Calculations on Ga$_7$N$_3$As$_3$Sb in Imm2 with PBEsol yield a mean atomic volume of 17.8 Å³ per atom.
With PET-OMat-S (machine-learned potential), we obtain for AuNb$_2$ in C2/m a formation enthalpy of -0.06 eV per atom.
With HSE06+BSE, we obtain for 2H-AlAgO$_2$ (shear strain of +4.5% between the [0001] and [11-20] directions) an index of refraction at 589 nm (excitons included) of 2.470.
Calculations on NbSTe in Imma with PBEsol yield a formation enthalpy of -0.47 eV per atom.
Calculations on ZrSc$_2$Ca$_3$O$_9$ in P-3m1 with r²SCAN yield a mass density of 3.579 g cm⁻³, an average nearest-neighbor distance of 2.151 Å, an a of 5.753 Å, a length of lattice vector c of 7.209 Å and a ⟨d⟩ from the Ca site to its 12 NNs of 2.885 Å.
With PET-OMat-S (machine-learned potential), we obtain for IrRe3 in Pm-3m a B$_0$ of 347 GPa.
With optB88-vdW, we obtain for wurtzite InAs in P6$_3$mc (+3% [0001] uniaxial strain) a mean atomic volume of 30.0 Å³ per atom. Experiment gives unstrained InAs (F-43m) a volume of 27.79 Å³/atom (diffraction).
Calculations on Ti$_2$ZrBa$_3$O$_9$ in Amm2 (under biaxial strain of +1% in the (001) plane, other dimensions fixed) with AK13 (remark: doubtful) yield a harmonic mean of the directional hole effective masses of 1.746 m_e.
Calculations on TaZr$_5$Si$_4$ in P4/m (+2.4% isotropic strain within the (001) plane) with PBEsol yield a D(E) averaged from about 0.2 eV below to about 0.2 eV above E$_F$ of 0.614 states/eV per atom, a strain energy E$_s$ of 15.73 meV/atom and an average in-plane stress (σ$_{xx}$ + σ$_{yy}$)/2 (tensile > 0) of 5.851 GPa.
Calculations on V$_2$ZrN in P4/nmm with vdW-DF-cx yield a formation enthalpy of -1.09 eV per atom.
Calculations on TiAlO3 in R-3 with r²SCAN yield a calculated energy band gap of 0.00 eV.
With vdW-DF2, we obtain for Ag3Rh3Ir6Al4 in Cm (at 4 GPa) a D(E) averaged from about 0.4 eV below to about 0.4 eV above E$_F$ of 0.843 states/eV per atom.
Calculations on Ni$_2$MnAs in P4/mmm (-2.4% isotropic strain within the (001) plane) with PBEsol yield an ε$_⊥$ (normal to the (001) plane) of 2.273 %.
With PET-OMAD-S (machine-learned potential), we obtain for Y3ScGa2Se6 in Cm (+1.6% biaxial strain in the (100) plane, other dimensions held) a strain energy E$_s$ of 4.714 meV/atom and an average in-plane stress (σ$_{xx}$ + σ$_{yy}$)/2 (tensile > 0) of 1.945 GPa.
With r²SCAN, we obtain for PtZr$_3$Hf$_3$Sb$_2$ in P-62m (-1% isotropic strain within the (0001) plane) a D(E) averaged from about 0.2 eV below to about 0.2 eV above E$_F$ of 0.614 states/eV per atom, a strain energy E$_s$ of 3.484 meV/atom and an average in-plane stress (σ$_{xx}$ + σ$_{yy}$)/2 (tensile > 0) of -2.428 GPa.
Calculations on InCaSeS in R3m with PBEsol yield a D(E) averaged from about 0.2 eV below to about 0.2 eV above E$_F$ of 0.707 states/eV per atom and an average electron speed at the Fermi level of 2.390 10⁵ m/s.